Computed values

| Crystal | Symmetry | System | Theory | Volume [Å³ per atom] | measured |
|---|---|---|---|---|---|
| KTlO (potassium thallium oxide) | C2/m | -1.2% uniaxial strain parallel to [010] | DFT (PBEsol) | 22.8 | unstrained KTlO (C2/m): volume 23.41 Å³/atom (diffraction) |
| PbSnGePAs | P1 | - | SOGGA | 25.3 | - |
| Pd-Co-Ni compound Pd2Co3Ni2 | R3m | - | MACE-MPA-0 (machine-learned potential) | 12.5 | - |
| Y-Zn-Ga compound Y4Zn3Ga | R-3m | at 2 GPa | DFT (PBEsol) | 21.3 | - |